## RbIrTe2 [No. 194]
vdW-DF3-opt2 results
orientationally averaged effective hole mass (harmonic average): 1.279 m₀

## Ca2Cu2Ge2C [No. 12]
DFT (LDA) results
remark: doubtful: it includes the strain energy of another functional's geometry
formation enthalpy: -0.16 eV per atom

## MgZn4SeTe4 [No. 160], at 2 GPa
DFT-r2SCAN results
atomic volume: 27.3 Å^3/atom

## Y10PN [No. 10], +3% biaxial strain in the (001) plane
DFT-HSE06 results
density of states within about 0.4 eV of the Fermi energy: 1.051 states/eV per atom
E(ε) − E(0): 19.20 meV atom⁻¹
average in-plane stress (σxx + σyy)/2 (tensile > 0): 3.245 GPa

## ZrCuGe [No. 194]
DFT-r2SCAN results
formation enthalpy: -0.60 eV per atom

## CuPS3 [P42/mnm], at 6 GPa
r2SCAN+D4 results
static dielectric constant ε0: 9.4

## TaVFe4Ga2 [No. 139]
DFT-PBEsol results
incompressibility: 239 GPa

## Mo2IrRh [No. 123]
DFT-r2SCAN results
ρ(300 K): 7.3 uOhm cm

## ordered AlAs0.8Sb0.2 [No. 119]
DFT-r2SCAN results
frequency of the lowest Γ-point optical mode (negative values denote imaginary frequencies): 64.63 1/cm

## PdGe2 [No. 58]
HISS results
atomic volume: 17.3 Å^3/atom

## SrNiSi [No. 129]
r2SCAN+rVV10 results
atomic volume: 23.1 Å^3/atom

## Y6NbO12 [No. 148]
DFT-r2SCAN results
lattice constant a: 9.785 Å
unit-cell edge length c: 9.305 Å
mass density: 5.283 g/cm3
average nearest-neighbor distance: 2.129 Å

## rhombohedral KNbO3 [R3m]
HISS results
highest Γ-point phonon frequency of the simulation cell: 954.7 1/cm

## TiCrMo [Imma]
DFT-HSE06 results
atomic volume: 14.8 Å^3/atom

## ordered Ga0.8Al0.2Sb [No. 82]
mTASK results
electron effective mass m*: 0.06 m₀

## cotunnite-type SnCl2 [Pnma]
DFT (LDA) results
frequency of the lowest Γ-point optical mode (negative values denote imaginary frequencies): 27.71 1/cm

## sodium hexafluorozirconate (Na2ZrF6) [No. 162]
PET-MAD-S 1.6 (machine-learned potential) results
atomic volume: 13.8 Å^3/atom
experiment: Na2ZrF6 (P21/c): volume 13.34 Å³/atom (diffraction)

## Sc2CuSi2 [No. 127]
SCAN results
density of states within about 0.2 eV of the Fermi energy: 0.514 states/eV per atom

## Cs2BaSrF6 [No. 225]
DFT-PBEsol results
formation enthalpy: -3.37 eV per atom

## Ba3In2As4 [No. 12]
HLE17 results
calculated Eg (direct): 0.532 eV

## Zr2AgIn [Cmmm]
HSEsol+SOC results
calculated E_gap: 0.00 eV

## Na2HgTe [Fm-3m]
DFT-PBEsol results
remark: without LO-TO splitting
ω_max(Γ): 144 1/cm

## PbPtWO6 [No. 149]
mBJ results
electron effective mass m*: 1.48 m₀

## BaYSe2F [No. 123]
DFT-r2SCAN results
formation enthalpy: -2.88 eV per atom

## Ti4HfRu [No. 123]
DFT-PBEsol results
atomic volume: 16.6 Å^3/atom

## VAg3Au [Cmcm]
SevenNet-0 (machine-learned potential) results
remark: not the ground state
transverse elastic wave velocity in the polycrystal: 1.621 km/s
Debye temperature from elastic constants: 211.9 K

## RbNaTeCl6 [P312]
DFT-r2SCAN results
calculated E_gap: 3.41 eV

## ordered InP0.5Sb0.5 [No. 8]
DFT-PBEsol results
Debye temperature from elastic constants: 233.4 K

## NbMoS3Se [No. 156]
r2SCAN+D3(BJ) results
formation enthalpy: -1.09 eV per atom

## Hg2InAlI4 [No. 1], +2.25% biaxial strain in the (001) plane
DFT-PBEsol results
longest Al bond length in the first coordination shell: 2.588 Å
lattice strain Δd/d0 of the (001) planes: -0.920 %

## ZrRuZn [No. 189]
SCAN+rVV10 results
formation enthalpy: -0.44 eV per atom

## Pb4MgS5 [No. 166], at 1 GPa
AM05 results
atomic volume: 23.8 Å^3/atom